Simulation summary

1. TiBrCl in P4/nmm: LDA (remark: doubtful: the gap is so narrow that the bands may be inverted) electron band mass 0.72 m₀
2. Ga5P4As in I-4, Sb substituting for As, 1 in 4: SevenNet-0 (machine-learned potential) ΔE<sub>sub</sub> 0.6 eV
3. BaCdPF in P4/nmm, (100) surface, 6.6 Å film: r²SCAN E<sub>vac</sub> − E<sub>VBM</sub> 3.8 eV
4. open-framework Si (Si24) in Cmcm, (001) slab, slab thickness 6.3 Å, H-passivated: r²SCAN E<sub>vac</sub> − E<sub>VBM</sub> 4.6 eV
5. NiPtGeSi(010) in P2<sub>1</sub>/m, d<sub>slab</sub> = 7.1 Å: LDA average DOS within approximately ±0.2 eV of the Fermi level 0.535 states/eV per atom
6. WS2 in P63/mmc, sheet, 3 layers: r²SCAN E<sub>vac</sub> − E<sub>CBM</sub> 4.1 eV; vs measured: WS2 (R3m): electron affinity = 3.62 eV (film, 1 layer, inverse photoemission with UPS)
7. SrCaTi2O6 in I-42m, neutral Sr-on-Ca antisite, 40-atom cell: HSEsol theoretical largest eigenvalue gap in the neighborhood of the Fermi level 3.670 eV, theoretical HOMO-LUMO gap 3.670 eV
8. SrBaSi<sub>4</sub>(110) in C222<sub>1</sub>, d<sub>slab</sub> = 13.3 Å: r²SCAN E<sub>vac</sub> − E<sub>CBM</sub> 3.3 eV
9. Ni<sub>4</sub>Ti<sub>4</sub>SiGe<sub>3</sub> in Pm: RPBE (remark: doubtful: it includes the strain energy of another functional's geometry) energy of mixing ΔE<sub>mix</sub> (reference states: TiNiGe and TiNiSi, both in space group Pnma) -0.185 meV per atom
10. alpha-quartz SiO<sub>2</sub>(0001), d<sub>slab</sub> = 16.4 Å: PBEsol surface formation energy 2.4 J/m^2; vs measured: SiO2 (quartz, P3121): mean surface energy = 0.78 J/m² (powder)
11. Ba<sub>2</sub>LiNaH<sub>6</sub> in I4/mmm: PBE+D3(BJ) theoretical band gap 2.2 eV
12. alpha-SnO in P4/nmm, free-standing 2D crystal, 1-layer-thick film: PBE+D3 E<sub>vac</sub> − E<sub>CBM</sub> 2.2 eV; vs measured: SnO (P4/nmm): electron affinity = 3.8 eV (printed film about 4 nm thick, UPS)
13. NbTi<sub>2</sub>CN<sub>2</sub>(001) in Immm, d<sub>slab</sub> = 4.6 Å: PBEsol work function 3.1 eV
14. Pt<sub>2</sub>GeSi in Pmma: PET-OMAD-S (machine-learned potential) bulk modulus 178 GPa
15. ZnGaInO<sub>4</sub> in R3m: PBEsol theoretical band gap 1.1 eV; vs measured: ZnGaInO4 (phase not stated): band gap = 3.4 eV
16. TiZrSr<sub>2</sub>O<sub>6</sub> in Fm-3m: HSE06 theoretical band gap 3.9 eV
17. δ-Al<sub>3</sub>Ni<sub>2</sub>(10-10) in P-3m1, d<sub>slab</sub> = 7.0 Å: PBEsol work function 4.5 eV
18. ScB<sub>2</sub>, slab cut parallel to the (11-20) plane, ca. 11 Å thick, outermost scandium exchanged for hafnium: r²SCAN average DOS within approximately ±0.2 eV of the Fermi level 0.393 states/eV per atom
19. TiZrSi<sub>4</sub> in Pmmn: LDA lattice parameter along the a axis 3.566 Å, b lattice parameter 3.585 Å, c-axis lattice parameter 13.92 Å, calculated density 4.692 g/cm3, average distance from each atom to its closest neighbor 2.508 Å, min. internuclear distance 2.379 Å
20. InScY<sub>2</sub>N<sub>4</sub>(010) in C2/m, d<sub>slab</sub> = 5.0 Å: PBEsol surface formation energy 2.4 J/m^2
21. AlFe<sub>2</sub>Mo in I4/mmm: PBEsol average DOS within approximately ±0.4 eV of the Fermi level 0.702 states/eV per atom, highest spin moment of any atom 0.975 Bohr magnetons
22. PdSeS in P2<sub>1</sub>2<sub>1</sub>2<sub>1</sub>, neutral vacancy on the S sublattice, relative to the pure elements, supercell of 24 atoms: PBEsol formation enthalpy 1.8 eV
23. AuCuIn2 in P-3m1, (10-10) surface, 3.6 Å film: PBEsol average distance from each atom to its closest neighbor 2.605 Å, height difference between the highest and lowest nuclei in the film 1.917 Å, min. internuclear distance 2.605 Å
24. zinc-blende HgSe(110), d<sub>slab</sub> = 11.1 Å: PBE surface formation energy 0.1 J/m^2
25. Zn<sub>2</sub>GeSiN<sub>4</sub> in Pc: PET-MAD-S 1.6+D3(BJ) (machine-learned potential) G<sub>Hill</sub> 112.4 GPa, Young's modulus (Voigt–Reuss–Hill average) 282.9 GPa, ω<sub>max</sub>(Γ) of the simulation cell 870.8 cm-1
26. Pt<sub>4</sub>Ru in I4/mmm: PBE (remark: without LO-TO splitting) highest Γ-point phonon frequency 213 cm-1
27. AlSrGe in P-6m2: LDA average DOS within approximately ±0.2 eV of the Fermi level 0.431 states/eV per atom, mean Fermi velocity ⟨v<sub>F</sub>⟩ 5.921 10⁵ m/s
28. ullmannite (NiSbS), Cl incorporated on the S sublattice, substitution level 1/8: optB88-vdW average DOS within approximately ±0.4 eV of the Fermi level 0.420 states/eV per atom
29. chalcopyrite GaAgSe<sub>2</sub>: PBEsol lattice parameter along the a axis 5.916 Å, c-axis lattice parameter 11.10 Å, calculated density 5.735 g/cm3, average distance from each atom to its closest neighbor 2.469 Å, mean interatomic distance between silver and its 4 nearest neighbouring atoms 2.601 Å; vs measured: a = 5.97 Å (chalcopyrite, X-ray diffraction), density = 5.84 g/cm³ (chalcopyrite, X-ray)
30. Ta<sub>2</sub>HfC<sub>3</sub>(10-10) in P-3m1, d<sub>slab</sub> = 11.0 Å: PET-OMat-S (machine-learned potential) surface formation energy 3.5 J/m^2
31. Ga<sub>2</sub>NP in P3m1: PW91 average DOS within approximately ±0.4 eV of the Fermi level 0.066 states/eV per atom
32. Fe<sub>4</sub>CrTi<sub>3</sub>S<sub>8</sub> in P-3m1: PBE mean atomic volume 15 Å³ per atom